Simulation summary

| formula | symmetry | system | measured | functional | atomic volume [Å³ per atom] |
|---|---|---|---|---|---|
| Fe1 Lu1 O3 | P6₃cm | - | Fe1 Lu1 O3 (Pnma): volume 10.94 Å³/atom (diffraction) | GGA-PBE | 12.0 |
| CuAlSiSe4 | Ama2 | - | - | GGA-PBE | 24.0 |
| zinc-blende MgSe | F-43m | - | - | r²SCAN | 26.2 |
| Sr2ScNbO6 | Amm2 | -1.5% biaxial strain in the (010) plane | - | GGA-PBEsol | 13.0 |
| ordered Ga₁.₅Al₀.₅O₃ | Cm | -3.6% uniaxial strain along [010] | - | GFN1-xTB (tight binding) | 11.0 |
| ordered Sn₀.₇₅Ge₀.₂₅Se | Pm | -0.5% biaxial strain in the (001) plane | - | rev-vdW-DF2 | 26.1 |
| InGaSe2 | R3m | at 4 GPa | - | SevenNet-0+D3(BJ) (machine-learned potential) | 24.6 |
| ordered Hf₀.₅Ti₀.₅O₂ | C2/m | - | - | SevenNet-0 (machine-learned potential) | 13.0 |
| C5 Ti8 | R-3m | at 12 GPa | - | PET-OMat-S (machine-learned potential) | 11.7 |
| ordered SnSe₀.₅Te₀.₅ | R-3m | - | - | MACE-MPA-0 (machine-learned potential) | 30.1 |
| C54 titanium disilicide | - | +2.4% uniaxial strain along [100] | unstrained TiSi2 (Fddd): volume 14.14 Å³/atom (diffraction) | DFT-LDA | 13.8 |
| KCu2TaSe4 | Ama2 | +1% biaxial strain in the (010) plane | unstrained KCu2TaSe4 (Ama2): volume 25.52 Å³/atom (diffraction) | r²SCAN | 26.6 |
| Ba2 Hf1 O6 Ti1 | P4/mmm | at 4 GPa | - | GGA-PBEsol | 13.2 |
| Cu6 Mo1 Ti1 | Pmm2 | - | - | GGA-PBEsol | 12.5 |
| Ag2 S4 Sr1 Zr1 | Cmm2 | - | - | GGA-PBE | 22.6 |
| ThOSe (thorium oxide selenide) | P4/nmm | - | volume 18.88 Å³/atom (100 K, diffraction) | SevenNet-l3i5 (machine-learned potential) | 19.4 |
| Sb6 Se2 Te7 | C2/m | - | - | r2SCAN+D3(BJ) | 31.6 |
| AuIn | Cmmm | at 3 GPa | - | GGA-PBE | 20.5 |
| Hf4TiC5 | Immm | - | - | MACE-MPA-0 (machine-learned potential) | 12.2 |
| CuAu-ordered In₀.₅Ga₀.₅P | - | - | - | GGA-PBE | 23.6 |
| Ge1 In2 O7 Si1 | Cm | - | - | revPBE | 13.3 |
| Au2GaSb | Pmn21 | - | - | GGA-PBE | 21.2 |
| SrSnTi2S6 | P4/mmm | - | - | MACE-MPA-0 (machine-learned potential) | 21.5 |
| In2PSb | R3m | at 2 GPa | - | PET-OMat-S (machine-learned potential) | 30.1 |
| SmLaSb2Te2 | P4mm | - | - | GGA-PBEsol | 29.2 |
| Fe1 Ni4 | C2/m | - | - | CHGNet 0.3.0 (machine-learned potential) | 10.8 |
| NaCl-type magnesium telluride | - | started as P3221 | MgTe (P63mc): volume 33.00 Å³/atom (diffraction) | PBE+D3 | 25.9 |
| alpha-cristobalite SiO2 | P41212 | at 8 GPa | SiO2 (P41212) at ambient pressure: volume 14.27 Å³/atom (diffraction) | SevenNet-l3i5 (machine-learned potential) | 11.5 |
| Ge2 Ni3 Si1 Ti3 | P-6 | - | - | MACE-MPA-0 (machine-learned potential) | 13.8 |
| Ag3Cu3In2 | Pm | - | - | GGA-PBE | 16.7 |
| C2 Lu1 Ni1 | Amm2 | - | - | GGA-PBE | 11.7 |
| MgGeO₃ (magnesium metagermanate) | C2/m | - | MgGeO3 (C2/c): volume 10.88 Å³/atom (293 K, diffraction) | SevenNet-l3i5 (machine-learned potential) | 10.6 |